Simulation summary

Q: What does r2SCANh give for TaON (Pca21)?
A: The theoretical band-gap energy is 2.9 eV.
Experiment gives TaON (P21/c) a band gap of 2.4 eV (powder, diffuse reflectance).

Q: What does Boltzmann equation in r2SCAN+U give for Nd2CuSbO7 (Imma) (temperature: 300) (remark: without scattering by spins)?
A: The average κ_lat (r2SCAN+U, 300 K) is 3.80 W/(m·K), the smallest principal value of the lattice thermal conductivity tensor at room temperature from the Boltzmann transport equation with r²SCAN+U is 3.74 W/(m·K) and the ratio of maximum to minimum directional lattice thermal conductivity at room temperature from the Boltzmann transport equation with r2SCAN+U is 1.07.

Q: What does r²SCAN give for the (0001) surface of Re2C (P63/mmc)?
A: The E_surf is 3.7 J m-2.

Task: estimate the r²SCAN result for the (10-14) surface of MgWC2 (magnesium tungsten carbide) (R-3m).
Answer: E_surf 1.1 J m-2

Q: What does HSE give for La4Si3 (lanthanum silicide) (I-43d)?
A: The magnetic moment is 0.0 μB per atom.

Task: estimate the r²SCAN result for the (118) surface of Be3SiAs2Se2 (P-4m2).
Answer: E_surf 0.8 J m-2

Q: What does r2SCAN, for the best-conducting or the mean polarisation give for NaLi2Ga intermetallic (Fm-3m) (remark: above a zero of ε1 at 2.30 eV that is too damped to count)?
A: The E_pl of the lowest plasmon mode (best-conducting or average polarization) is 10.45 eV.

Task: estimate the HSE result for Rb3Ca2W2O8(AsO4) (C2/c) (temperature: 300).
Answer: κ_L,c (300 K, BTE, HSE06) 0.88 W/(m·K)

Task: estimate the r²SCAN result for LiLuPt3Be13 intermetallic (P3m1) (temperature: 300).
Answer: lattice thermal conductivity along [001] at room temperature obtained by solving the BTE with r2SCAN force constants 4.13 W/(m·K)

Task: estimate the r²SCAN result for Sn5SbAs4 (R-3m).
Answer: average volume per atom 25 Å³ per atom

Task: estimate the HSE result for Y3AgCuAuTe6 (P3).
Answer: formation energy from the elements -1.1 eV atom⁻¹

Task: estimate the strained cells' levels (r2SCAN, without spin-orbit coupling) result for Hg2As3P (P21).
Answer: deformation potential constant for holes 1.8 eV